Calculated properties

tetragonal Li$_2$PbNP in No. 123 by PET-OMat-S (machine-learned potential) -> volume 15.6 Å^3/atom
monoclinic YSc$_2$InN$_4$ in No. 8 by PET-OMAD-S (machine-learned potential) -> Hill-averaged shear modulus G$_H$ 110.4 GPa, E$_{Hill}$ 274.6 GPa
Na6ZnGa2 in C2/m by PET-MAD-S 1.6 (machine-learned potential) -> volume 26.2 Å^3/atom
Co3Ni2Si10 in Immm, +1.2% shear strain between [001] and [100] by DFT (PBE) (remark: doubtful: the average over energy may be far from the value at the Fermi level itself, and can even change the other way) -> mean density of states in a window of roughly ±0.4 eV centred on E$_F$ 0.223 states/eV per atom
NiAs-type titanium monoantimonide in No. 194 by DFT-LDA -> volume 20.6 Å^3/atom; vs measured: volume 22.91 Å³/atom (diffraction)
monoclinic ScAlN$_2$ in No. 12 by DFT (PBEsol) -> volume 9.9 Å^3/atom
W3MoSi8 in C2/m, at 2 GPa by SCAN -> mean density of states in a window of roughly ±0.4 eV centred on E$_F$ 0.092 states/eV per atom
AlB2-type molybdenum diboride, same cell size and shape as TaB$_2$ by DFT (PBEsol) -> mean density of states in a window of roughly ±0.2 eV centred on E$_F$ 0.531 states/eV per atom, Fermi velocity averaged over the Fermi surface 6.086 10⁵ m/s
monoclinic GeSi$_2$O$_6$ in No. 5, uniaxial strain ∥ [100]: +3% by PET-OMat-S (machine-learned potential) -> strain energy per atom 2.616 meV atom⁻¹, uniaxial stress (tension positive) 2.077 GPa
hexagonal Nb$_3$AlC$_2$ in No. 194, -1.5% [0001] uniaxial strain, lateral dimensions fixed by MACE-MPA-0 (machine-learned potential) -> strain energy per atom 3.494 meV atom⁻¹, uniaxial stress (tension positive) -5.477 GPa
orthorhombic ZrV$_3$N$_4$ in No. 65 by DFT (PBE) (remark: not the ground state; doubtful) -> net magnetization 0.16 μB per atom
orthorhombic CaZrSi$_2$ in No. 38, -1% (001) biaxial strain by DFT (PBEsol) -> d$_{max}$ from Zr to its first coordination shell 3.070 angstrom, strain perpendicular to the (001) plane 0.533 %
PdNi7Ge4Si4 in Pm, +2.25% biaxial strain in the (001) plane by DFT (PBE) -> lattice constant a 5.944 angstrom, b-axis length 3.476 angstrom, c 10.54 angstrom, crystallographic density D$_x$ 7.016 g/cm^3, avg. NN distance r$_{NN}$ 2.349 angstrom, d$_{min}$(Si–first shell) 2.297 angstrom
monoclinic TiPdNi$_2$Si$_4$ in No. 6 by DFT (PBEsol) -> d$_{min}$(Ni–first shell) 2.332 angstrom, d$_{max}$ from Ni to its first coordination shell 2.964 angstrom
cubic tungsten trioxide in No. 221, +2% (110) biaxial strain by revTPSS (remark: without LO-TO splitting) -> ω$_{max}$(Γ) 580 1/cm
tellurium-I by PBE+D3 -> K$_0$ 31 GPa; vs measured: bulk modulus 23 GPa (measurement temperature between 1 and 300 K)